First-principles data

GGA-PBEsol gives IrPtAl2 (Fm-3m) a calculated bandgap of 0.00 eV.
PBEsol+DMFT predicts that ordered SrRu2GeAs0.5P0.5 (Amm2, No. 38) (-1% isotropic strain within the (100) plane) has a calculated bandgap of 0.00 eV.
HSE06 gives SrZrO3 (R3c) a calculated bandgap of 5.27 eV.
LDA gives TaVPd10 (C2/m, No. 12) (fixed HfTaPd10 cell) a calculated bandgap of 0.00 eV.
HSE06 gives In2S2Te (Immm) a calculated bandgap of 0.00 eV.
HSE06 gives CsRbHgTe (F-43m, No. 216) a calculated bandgap of 2.54 eV.
LDA gives chalcopyrite copper aluminum diselenide a calculated bandgap of 0.99 eV. When it is measured, the band gap is 2.7 eV (chalcopyrite, direct).
HSE06 gives Sc2Rh4CuPtB2 (I4/mmm) a calculated bandgap of 0.00 eV.
r²SCAN gives InGaAlSb3 (Cc, No. 9) a calculated bandgap of 0.74 eV.
HSE06 predicts that ordered Ba0.5Sr0.5IBr (Pmn2_1, No. 31) has a calculated bandgap of 4.54 eV.
HSE06 predicts that Zn2SeTe (Pmc21) has a calculated bandgap of 2.20 eV. When ZnSe0.5Te0.5 (alloy, F-43m) is measured, the band gap is 2.12 eV.
r2SCAN+D3(BJ) gives MgBi2F12 (P-1, No. 2) (remark: doubtful: two programs disagree under rVV10) a calculated bandgap of 3.20 eV.
DD-r2SCANH gives normal spinel magnesium orthotitanate a calculated bandgap of 7.67 eV.
HSE06 gives Y2ScN2 (Cm, No. 8) a calculated bandgap of 0.00 eV.
PBEsol+DMFT predicts that NiAg3 (Pm-3m, No. 221) has a calculated bandgap of 0.00 eV.
HSE06 predicts that ordered Sn0.5Si2Ge1.5C (Imm2, No. 44) has a calculated bandgap of 0.00 eV.
r²SCAN predicts that PbSnSTe (P2/m, No. 10) has a calculated bandgap of 0.00 eV.
HSE06 predicts that RbKAuBi (P2_1/m, No. 11) has a calculated bandgap of 1.44 eV.
PBEsol+DMFT gives HfZr2VN2 (Amm2, No. 38) a calculated bandgap of 0.00 eV.
TASK gives CsI2 (C2/m) (-2% biaxial strain in the (100) plane) a calculated bandgap of 2.09 eV.
HSE06 gives V (Im-3m) (started as bcc) a calculated bandgap of 0.00 eV. Experimentally, V (Im-3m) has a band gap of 0 eV (a metal, no gap).
r²SCAN gives Pd3Pt3Cu2 (Immm) a calculated bandgap of 0.00 eV.
HSE06 gives FrPtF6 (R-3m, No. 166) ((0001) plane strained biaxially by +2%, remaining dimensions unchanged) a calculated bandgap of 0.00 eV.
HISS+SOC predicts that AlLaSn (P4/nmm, No. 129) has a calculated bandgap of 0.00 eV.
PBEsol+DMFT predicts that PtCo2Pd (P4mm, No. 99) has a calculated bandgap of 0.00 eV.
HSE06 gives ZrSiC2 (P63mc) a calculated bandgap of 1.35 eV.
rVV10 gives bismuth disulfide (P-1, No. 2) a calculated bandgap of 0.94 eV. When BiS2 (C2/m) is measured, the optical gap is 1.1 eV (at an unstated temperature, by UV-Vis-NIR spectroscopy).
r²SCAN gives GdZnAsO (R-3m, No. 166) a calculated bandgap of 0.74 eV.
HSE06 gives Y2ZnPd3 (R-3m, No. 166) a calculated bandgap of 0.00 eV.
LDA gives ordered PbBe2S1.5Se1.5 (P3m1, No. 156) a calculated bandgap of 0.00 eV.
HSE06 predicts that LaSc3S4 (Pm-3m) (+1.5% biaxial strain in the (001) plane) has a calculated bandgap of 0.00 eV.
GW (G0W0@r2SCAN) gives β-selenium dioxide a calculated bandgap of 5.72 eV.